{"compound": "MgAl2ZrN4", "space_group": "R-3m", "system": "neutral N vacancy", "method": "r2SCAN", "change of the net moment by a vacancy [μB]": 0.00}
{"compound": "La4Mg6IrSn6", "space_group": "Im-3m", "method": "r2SCAN", "volume [Å³ per atom]": 25.0}
{"compound": "Rb4NaVWO4F8", "space_group": "Cm", "method": "HSE06", "theoretical band gap [eV]": 4.91}
{"compound": "La2RhZn", "space_group": "P21/m", "method": "r2SCAN", "volume [Å³ per atom]": 25.9}
{"compound": "ordered Ga0.5Al0.5BO3", "space_group": "R-3", "system": "neutral O vacancy (VO), oxygen chemical potential at its upper limit", "method": "r²SCANh", "formation energy [eV]": 6.70}
{"compound": "(31-1)-oriented FeCo2Ge4 surface", "space_group": "C2/m", "method": "r2SCAN", "work function [eV]": 4.57}
{"compound": "SrNdSbS4", "space_group": "Pnma", "method": "r²SCAN+rVV10", "density [g/cm³]": 4.67, "energy above competing phases [meV/atom]": 1}
{"compound": "MnAs (manganese arsenide)", "space_group": "F-43m", "method": "r2SCAN", "bulk modulus [GPa]": 61, "lab value": "MnAs (P63/mmc): bulk modulus 28.8 GPa (single crystal, Reuss value from compliances measured by Dörfler and Bärner)"}